First-principles data

We ran r²SCAN+rVV10 on ScYH$_{2}$Cl$_{4}$ (No. 187) and found that its average volume per atom is 18.1 Å³ per atom.
When Np$_{2}$PdRbSe$_{4}$ (No. 63) is calculated with r²SCAN+rVV10, the average volume per atom is 27.2 Å³ per atom.
When In2CrCl4 (I4/mmm) is calculated with r²SCAN+U+rVV10, the average volume per atom is 27.1 Å³ per atom.
We ran r²SCAN on La5Au4Zn (P4/mmm) and found that its average volume per atom is 26.8 Å³ per atom.
When Ga$_{3}$Sm$_{5}$ (No. 130) is calculated with r²SCAN, the average volume per atom is 27.1 Å³ per atom. Experiment gives it a volume of 26.99 Å³/atom (293 K, diffraction).
When In$_{3}$YTe$_{6}$ (No. 11) is calculated with r²SCAN+rVV10, the average volume per atom is 31.0 Å³ per atom.
When PaTl$_{3}$I$_{2}$Cl$_{6}$ (No. 12) is calculated with r²SCAN+rVV10, the average volume per atom is 35.8 Å³ per atom.
We ran r²SCAN on Mg6Ga2N (Fm-3m) and found that its average volume per atom is 17.5 Å³ per atom.